compound & space group & case & theory & remark & highest-frequency Γ mode without LO–TO splitting [cm⁻¹] & expt. \\
\hline
InAlPBi & Pmm2 & - & PBE & without LO-TO splitting & 334 & - \\
KBiO3 & R-3c & - & PBE & without LO-TO splitting & 571 & - \\
nickeline (nickel arsenide) & P6$_3$/mmc & pressure: 5 GPa & PBEsol & without LO-TO splitting & 324 & - \\
yttrium oxytelluride & I4/mmm & +2% (001) biaxial strain, out-of-plane dimension fixed & PBEsol & without LO-TO splitting & 488 & - \\
MgTaNbO$_6$ & P$\bar{4}$2$_1$m & -2.4% uniaxial deformation along [001], cell otherwise fixed & PBEsol & without LO-TO splitting & 884 & - \\
Hf$_5$InN$_6$ & C2/m & - & MACE-MPA-0 (machine-learned potential) & without LO-TO splitting & 404 & - \\
W3VS8 & Pmm2 & - & GFN1-xTB (tight binding) & without LO-TO splitting & 450 & - \\
NaLaZr$_2$O$_6$ & Cmmm & - & MACE-MPA-0 (machine-learned potential) & without LO-TO splitting & 737 & - \\
tetragonal cesium superoxide & - & under biaxial strain of +2% in the (001) plane & SevenNet-l3i5 (machine-learned potential) & without LO-TO splitting & 1109 & unstrained CsO2 (I4/mmm): highest zone-centre phonon = 1137 cm⁻¹ (300 K, Raman) \\
ZrNiSi2 & P4/mmm & - & MACE-MPA-0 (machine-learned potential) & without LO-TO splitting & 309 & - \\
zincblende gallium phosphide & - & lattice fixed to that of AlP & PBE & without LO-TO splitting & 345 & unstrained GaP (zinc blende, F-43m): highest zone-centre phonon = 367 cm⁻¹ (Raman spectroscopy) \\
CoAl$_3$ & R$\bar{3}$m & - & EAM (force field) & doubtful: it relaxed to a cell whose proportions differ from the given one's by over 8%; without LO-TO splitting & 310 & - \\
CoFe & Pm$\bar{3}$m & - & PBEsol & without LO-TO splitting & 250 & - \\
Ca$_2$ZrTiO$_6$ & P4/mmm & - & PBEsol & without LO-TO splitting & 820 & - \\
LaScSi & I4/mmm & - & PBEsol & without LO-TO splitting & 265 & - \\
InAlO$_3$ & R32 & - & SevenNet-0 (machine-learned potential) & without LO-TO splitting & 639 & - \\
Au4PbP10 & R3m & - & PET-MAD-S 1.6 (machine-learned potential) & without LO-TO splitting & 460 & - \\
LaOBiSe2 & P4/nmm & - & PBE+D3(BJ) & without LO-TO splitting & 452 & - \\
InGaB$_2$N$_4$ & P3m1 & - & PBE & without LO-TO splitting & 1205 & - \\
HfGeSi$_2$O$_8$ & Immm & - & PBEsol+U & without LO-TO splitting & 914 & - \\
CrRe2O9 & P4/mmm & - & MACE-MPA-0 (machine-learned potential) & without LO-TO splitting & 846 & - \\
tiemannite (mercury selenide) & - & +2.4% (111) biaxial strain, out-of-plane dimension fixed & PBEsol+D3(BJ)-ATM & without LO-TO splitting & 120 & unstrained HgSe (F-43m): highest zone-centre phonon = 132 cm⁻¹ (far-infrared reflectivity) \\
tantalum pentoxide & Cmmm & ε_[010] = +2%, uniaxial & PBEsol & without LO-TO splitting & 809 & - \\
Cu3Au-type TiPt$_3$ & - & - & PBE & without LO-TO splitting & 171 & - \\
HfZrSi$_2$O$_8$ & I$\bar{4}$m2 & - & PBEsol & without LO-TO splitting & 1000 & HfZrSi2O8 (alloy, I41/amd): highest zone-centre phonon = 1014 cm⁻¹ (Raman spectroscopy) \\
aluminum nitride & P$\bar{6}$m2 & pressure: 3 GPa & r²SCAN & without LO-TO splitting & 400 & AlN (F-43m): highest zone-centre phonon = 646 cm⁻¹ (film, infrared spectroscopic ellipsometry) \\
Ga$_2$TeSe & P$\bar{6}$m2 & - & MACE-MPA-0+D3(BJ) (machine-learned potential) & without LO-TO splitting & 267 & - \\
layered hexagonal scandium nitride & - & - & PET-MAD-S 1.6+D3(BJ) (machine-learned potential) & without LO-TO splitting & 509 & ScN (Fm-3m): highest zone-centre phonon = 340.7 cm⁻¹ (film, spectroscopic ellipsometry) \\
AgCu3Ni2Sn2 & Pm & - & SevenNet-l3i5 (machine-learned potential) & without LO-TO splitting & 210 & - \\
Li$_2$AgPb & F$\bar{4}$3m & - & PBEsol & without LO-TO splitting & 318 & - \\
Ba$_2$SnTiO$_6$ & Fm$\bar{3}$m & - & PBEsol & without LO-TO splitting & 751 & - \\
K$_2$ClBr & R$\bar{3}$m & ε_[11$\bar{2}$0] = -1.5%, uniaxial & SevenNet-l3i5+D3(BJ) (machine-learned potential) & without LO-TO splitting & 148 & - \\